Curie-Weiss temperature: calculated and measured

langasite Ba3Fe3TaSi2O14
- calculated, r²SCAN+U: -118 K
- lab: -160 K (from the magnetic susceptibility)

Co3O4 (Fd-3m)
- calculated, r²SCAN+U: -74 K
- calculated, r²SCAN+U fit to orders: -74 K
- lab: -110 K
- lab: -53 K (spinel, fit with temperature-independent susceptibility term)
- lab: -115 K (spinel)

wurtz-stannite Cu2MnSiS4
- calculated, r²SCAN: -24 K
- lab: -12.5 K (from the magnetic susceptibility, on a polycrystal)

KFeCl3 (Pnma)
- calculated, r²SCAN+U: 22 K
- lab: 10 K